DFT results

Task: estimate the r2SCAN result for cubic MgTaCu₄ [No. 216].
Answer: volume 14 Å³/atom

Q: What does PET-OMAD-S (machine-learned potential) give for rhombohedral SrSnZr₂O₆ [No. 146] (at 4 GPa)?
A: The volume is 14 Å³/atom.

Task: estimate the PET-OMat-S (machine-learned potential) result for rhombohedral Li₃In₂ [No. 166] (-1% biaxial strain in the (0001) plane).
Answer: volume 19 Å³/atom
In experiments on unstrained Li3In2 (R-3m), the volume is 19.18 Å³/atom (diffraction).

Task: estimate the TM result for tetragonal MgHgGe₂P₄ [No. 82] (+2.4% uniaxial strain along [001]).
Answer: volume 22 Å³/atom